Calculated properties

Within DFT-LDA, zincblende AlAs [F-43m, no. 216] is found to have a bulk modulus K of 76 GPa. Experimentally, it has a bulk modulus of 74 GPa (zincblende).

defect stannite HgIn₂Te₄ was studied in vdW-DF-cx, where its bulk modulus K equals 29 GPa. In the lab, it shows a bulk modulus of 29.9 GPa (defect stannite, single crystal, 77 K or room temperature, ultrasonic pulse superposition).

Within MS2, olivine Mg₂O₄Si is found to have a bulk modulus K of 132 GPa. As measured, it has a bulk modulus of 129 GPa (olivine, single crystal, Brillouin scattering).

HfB2O5 [P21/c] was studied in LAK, where its bulk modulus K equals 240 GPa. In the lab, it shows a bulk modulus of 223 GPa (single crystal, synchrotron single-crystal X-ray diffraction in a diamond anvil cell).

otavite (CdCO3) [R-3c] was studied in optB86b-vdW, where its bulk modulus K equals 101 GPa. As measured, it has a bulk modulus of 97 GPa (calcite structure, powder, 300 K, high-pressure energy-dispersive XRD).

Within r²SCAN, fcc Pb is found to have a bulk modulus K of 44 GPa. In experiments on it, the bulk modulus is 43 GPa (300 K).

rocksalt BrRb [Fm-3m, no. 225] was studied in revPBE, where its bulk modulus K equals 9 GPa. When BrRb (Fm-3m) is measured, the bulk modulus is 13 GPa (rocksalt, 293 K).

Within r2SCAN+D3, spinel N₄Sn₃ [Fd-3m, no. 227] is found to have a bulk modulus K of 193 GPa. Experimentally, it has a bulk modulus of 149 GPa (γ, spinel, equation of state).

Within PET-MAD, Reuss's bound at 300 K, on a structure that the potential relaxed and DFT didn't, alpha-Al₂O₃ [R-3c, no. 167] is found to have a bulk modulus K of 228 GPa. Experimentally, it has a bulk modulus of 250 GPa (ceramic, hot-pressed, density 3.92 g/cm3, ultrasonic velocity).

Within revTPSS, Reuss's bound, as under hydrostatic pressure, Be₄H₂O₉Si₂ [Cmc2₁, no. 36] is found to have a bulk modulus K of 63 GPa. Experimentally, it has a bulk modulus of 70 GPa (bertrandite, single crystal, isothermal, static compression).

Within BEEF-vdW, hcp Hf [P6₃/mmc, no. 194] is found to have a bulk modulus K of 112 GPa. When it is measured, the bulk modulus is 110 GPa (hexagonal).

cubic NV was studied in PBE+D3, where its bulk modulus K equals 338 GPa. In the lab, NV (Fm-3m) shows a bulk modulus of 267.7 GPa (film, from elastic constants measured by line-focus acoustic microscopy).

powellite (CaMoO₄) was studied in vdW-DF2, where its bulk modulus K equals 76 GPa. Experiment gives it a bulk modulus of 83 GPa.

Within GGA-PBEsol, MgAgAs-type ErPdSb is found to have a bulk modulus K of 103 GPa.

cubic BaO₃Sn was studied in optB88-vdW, where its bulk modulus K equals 142 GPa. In experiments on it, the bulk modulus is 146 GPa (cubic, ceramic).

Within HSE06, Reuss's bound, as under hydrostatic pressure, YAB (YAl3(BO3)4) [R32] is found to have a bulk modulus K of 194 GPa.

Within revPBE, hcp Ho [P63/mmc] is found to have a bulk modulus K of 41 GPa. Experimentally, Ho (P63/mmc) has a bulk modulus of 39.7 GPa (298 K, isothermal).

Within r2SCAN+rVV10, C15 HfV₂ is found to have a bulk modulus K of 122 GPa. Measurements on HfV2 (Fd-3m) find a bulk modulus of 117 GPa (sound velocity).

Within revPBE, BFeO₄Pb [Pnma, no. 62] is found to have a bulk modulus K of 42 GPa.

scheelite-type CaO₄W was studied in optB86b-vdW, where its bulk modulus K equals 82 GPa. Experimentally, it has a bulk modulus of 74 GPa (scheelite, powder, ADXRD in diamond-anvil cell).

Within HSE, wakefieldite (CeO₄V) is found to have a bulk modulus K of 117 GPa. In experiments on it, the bulk modulus is 118.9 GPa (zircon, high-pressure powder XRD).

Ba₂Cu₃O₇Y [Pmmm, no. 47] was studied in r2SCANh, where its bulk modulus K equals 126 GPa. In experiments on Ba2Cu3O7Y (Pmmm), the bulk modulus is 125 GPa (adiabatic; optimal oxygen content, O7-δ).

L12 Al₃Sc was studied in PBE+D3, where its bulk modulus K equals 94 GPa. Experimentally, Al3Sc (Pm-3m) has a bulk modulus of 91.5 GPa (L12 ordered cubic, 298 K).

Within PBEsol, Reuss's bound at 300 K, on the crystal relaxed again in that, B2 AlRu [Pm-3m, no. 221] is found to have a bulk modulus K of 212 GPa. As measured, it has a bulk modulus of 208 GPa.